Calculated properties

monoclinic C5H8BF3N2 [#11] | r²SCAN+rVV10 | occupation n_2p per C atom 2.9 | band center ε_2p − E_VBM of occupied C states -5.04 eV | occupation n_1s per H atom 0.6 | band center ε_1s − E_VBM of occupied H states -5.49 eV | occupation n_2p per B atom 1.0 | band center ε_2p − E_VBM of occupied B states -6.35 eV
Tl2Hg3Te4 [C2/c] | HSE | theoretical band gap 1.31 eV; vs measured: optical gap 0.9 eV (at an unstated temperature)
monoclinic TlSr3NiO6 [#15] | r²SCAN+U | Weiss temperature θW 5.2 K
orthorhombic SrCu10In [#47] | r²SCAN | theoretical band gap 0.00 eV